Formula  Symmetry  Case  Functional  Volume [Å³ per atom]  expt.
PdAuSn₈  C222, No. 21  (100) biaxial strain, ε = -3%  r²SCAN  24.1  -
InGa5P3As3  P3m1  at 3 GPa  r²SCAN  21.8  -
Cu₆InSn  P4/mmm, No. 123  -  GGA-PBE  14.5  -
LaYSc2O6  P-3m1  +3% biaxial strain in the (10-10) plane  MACE-MPA-0 (machine-learned potential)  15.0  -
CeCoO₃  R-3c, No. 167  -  PET-OMat-S (machine-learned potential)  11.7  -
TaTiRu2Co2  Imm2  -  PET-OMat-S (machine-learned potential)  13.9  -
MgCd₇Se₃Te₅  Cm, No. 8  +0.5% strain applied along the [010] axis  PET-OMAD-S (machine-learned potential)  31.7  -
PdNi  Pmmn, No. 59  ferromagnetic (010) sheets with alternating magnetization  GGA-PBE  13.3  -
brookite TiO₂  Pbca, No. 61  -  LDA  10.4  volume = 10.72 Å³/atom (diffraction)
CuPt  P-6m2, No. 187  -  GGA-PBEsol  13.5  -
Co₂Ag₃  R-3m, No. 166  -  MACE-MPA-0 (machine-learned potential)  15.3  -
HgZnTe₂  P3m1, No. 156  -  Stillinger-Weber (force field)  30.9  -
HgZn₃S₄  P3m1, No. 156  -  MACE-MPA-0 (machine-learned potential)  21.8  -
Sr₂HfZrO₆  Fm-3m, No. 225  -  SCAN  14.0  -
ZrAgTeSe  R3m  -  PET-OMAD-S (machine-learned potential)  22.9  -
Y₅Pd₂Bi  I4/mcm, No. 140  -  GGA-PBEsol  25.3  -